Within GGA-PBEsol, Li2BiVO6 (R3) is found to have an average electron effective mass of 1.19 m_e.
B3Sb2As (No. 44) (-1.5% biaxial strain in the (001) plane) was studied in GGA-PBEsol, where its average electron effective mass equals 0.30 m_e.
Within GLLB-SC, GeSi2 (No. 119) (+2% uniaxial strain along [001], other dimensions held) is found to have an average electron effective mass of 0.28 m_e.
Within WC, Sn2GeSiO6 (R3) is found to have an average electron effective mass of 0.89 m_e.
Within LDA, a 2D sheet of TlF is found to have an average electron effective mass of 0.34 m_e.
YTaBr2Cl6 (No. 1) (-0.5% uniaxial strain along [001]) was studied in GGA-PBE, where its average electron effective mass equals 2.15 m_e.
Within GGA-PBE, TaNO (C2/m) is found to have an average electron effective mass of 1.13 m_e.
Within LDA, SnZnO2 (No. 99) (remark: doubtful) is found to have an average electron effective mass of 0.34 m_e.
Within GGA-PBEsol, BaGa2ZrO6 (No. 123) (on the lattice of BaAl2ZrO6) is found to have an average electron effective mass of 0.56 m_e.
LuNbO4 (No. 115) was studied in GGA-PBEsol (remark: doubtful), where its average electron effective mass equals 0.59 m_e.
ZnCdSc4Se8 (No. 5) (on the lattice of ZnCdIn4Se8) was studied in GGA-PBE, where its average electron effective mass equals 1.40 m_e.
Within GGA-PBEsol, InGaO3 (Cm) (-1% uniaxial strain along [010]) is found to have an average electron effective mass of 0.18 m_e.
Pb2BiTaO6 (No. 38) was studied in GGA-PBEsol, where its average electron effective mass equals 0.52 m_e.
Within GGA-PBE, Ba3Ti2SnO9 (Cmmm) (+1.2% uniaxial strain along [100]) is found to have an average electron effective mass of 2.37 m_e.
MgZnO2 (No. 8) (-0.5% biaxial strain in the (010) plane) was studied in GGA-PBEsol, where its average electron effective mass equals 0.26 m_e.
Mg2LaTaO6 (C2/m) was studied in revPBE, where its average electron effective mass equals 0.61 m_e.
Within LDA, SnSi2C3 (I-4m2) is found to have an average electron effective mass of 0.28 m_e.
Within GGA-PBE, Cd5S3Te2 (No. 119) is found to have an average electron effective mass of 0.07 m_e.
In the lab, unstrained Zn3InGaO6 (R-3m) shows an electron mass of 0.2 m_e (Seebeck coefficient against carrier density). Within LDA, Zn3InGaO6 (No. 160) (+3.6% biaxial strain in the (0001) plane, other dimensions held) is found to have an average electron effective mass of 0.17 m_e.
Within GGA-PBE, Cd4Mg2S5Te (P3m1) is found to have an average electron effective mass of 0.15 m_e.
Within SCAN, Al2ScInN4 (No. 10) (+2.4% uniaxial strain along [001]) (remark: doubtful) is found to have an average electron effective mass of 0.42 m_e.
Within r²SCAN, CsLiSnN2 (No. 115) (+1% biaxial strain in the (001) plane, other dimensions held) is found to have an average electron effective mass of 0.23 m_e.
Within GGA-PBEsol, chalcopyrite BeSiAs2 (I-42d) (remark: doubtful) is found to have an average electron effective mass of 0.31 m_e.
Within r²SCAN, LaScBr4Cl2 (No. 6) is found to have an average electron effective mass of 1.99 m_e.